As measured, Mg0.5Zn0.5O (alloy, P63mc) has a band gap of 4.5 eV (film). HSE06 predicts that trigonal ordered Mg0.5Zn0.5O [No. 164] (10 GPa) has a theoretical minimum vertical band gap of 4.038 eV.
evGW0@PBEsol gives rhombohedral Ga4C3 [No. 166] ((0001) biaxial strain, ε = +1.6%) a theoretical minimum vertical band gap of 1.903 eV.
HISS predicts that triclinic SnC2N2O2 [No. 2] has a theoretical minimum vertical band gap of 5.090 eV.
Experimentally, ZnO (P63mc) has a band gap of 3.4 eV (298 K). HSEsol predicts that rhombohedral zinc oxide (ZnO) [No. 160] has a theoretical minimum vertical band gap of 2.403 eV.
HSE06 predicts that lithium niobate-type zinc metagermanate has a theoretical minimum vertical band gap of 3.630 eV.
HISS+SOC predicts that BaLaS2F [P4/nmm] has a theoretical minimum vertical band gap of 1.533 eV.
In experiments on BN (hexagonal (layered), P63/mmc), the smallest direct gap is 6.42 eV (film, 300 K, photocurrent excitation spectroscopy). HSE06 gives w-BN [P63mc] a theoretical minimum vertical band gap of 9.948 eV.
r2SCAN+D3(BJ) gives rhombohedral Ga3AlAs3Sb [No. 160] a theoretical minimum vertical band gap of 0.289 eV.
HSE06 predicts that rhombohedral TlTaF6 [No. 166] has a theoretical minimum vertical band gap of 6.326 eV.
PBEsol gives Be4SO3 [Amm2] (+2% biaxial strain in the (001) plane) a theoretical minimum vertical band gap of 2.965 eV.
B3LYP+SOC gives Ba3Al2MoO9 [P-3m1] (at 6 GPa) a theoretical minimum vertical band gap of 3.471 eV.
SCAN0 gives BeZnI3Br [P1] a theoretical minimum vertical band gap of 5.275 eV.